Simulation summary

SrCaNb2B8 (Immm) by PET-OMat-S (machine-learned potential) -> bulk modulus 180 GPa
BaRh2Sb (R-3m) by optB88-vdW -> density of states within about 0.2 eV of the Fermi level 0.454 states/eV per atom, mean Fermi velocity 4.058 10⁵ m/s
BaSr5Si2O10 (Fmm2, orthorhombic), -1.2% isotropic strain within the (001) plane by r2SCAN -> energy relative to the unstrained cell 2.277 meV/atom, mean in-plane stress, positive in tension -2.094 GPa
AuGeSb (P2_13, cubic) by TPSS (remark: doubtful: it includes the strain energy of another functional's geometry) -> formation energy 0.00 eV/atom
Mg2ZrCu (P4/mmm) by r2SCAN -> density of states within about 0.2 eV of the Fermi level 0.714 states/eV per atom, mean Fermi velocity 4.943 10⁵ m/s, Drude plasma energy (mean over directions) 5.530 eV, Drude plasma energy (in the basal plane) 6.021 eV, Drude plasma energy (along c) 4.387 eV, resistivity times mean free path, ρλ (mean over directions) 9.380 10⁻¹⁶ Ω m²
SiC3O8 (C2, monoclinic) by PBEsol -> mean electronic relative permittivity 2.719, long-wavelength refractive index (mean over directions) 1.649
CoSn (Cmcm, orthorhombic) by LDA -> density of states within about 0.4 eV of the Fermi level 1.011 states/eV per atom, highest zone-centre vibration of the computed cell 251.6 cm⁻¹
Cu2CdSiTeS3 (Cm) by HSE06 -> density 4.756 g/cm³, mean distance to the nearest neighbour 2.290 Å, lattice constant a 8.041 Å, lattice constant b 7.940 Å, lattice constant c 6.617 Å, β of the conventional cell 125.7 °
Ba2Ag5BiSe5S (Cm) by HSE06 -> calculated band gap 1.61 eV
rutile germanium dioxide (P4_2/mnm, tetragonal), +4.5% [001]/[110] shear strain by PET-OMat-S+D3(BJ) (machine-learned potential) (remark: without LO-TO splitting) -> highest zone-center phonon 803 cm-1 [experiment: unstrained GeO2 (rutile-type, P42/mnm): highest zone-centre phonon 873 cm⁻¹ (300 K, micro-Raman spectroscopy)]
Cd2Zn4S3Se3 (P3m1, trigonal) by HSE06 -> calculated band gap 1.74 eV
LiTiZnGa (Pmmm), on the lattice of MgTiZnGa by AM05 -> density of states within about 0.2 eV of the Fermi level 0.634 states/eV per atom, mean Fermi velocity 3.472 10⁵ m/s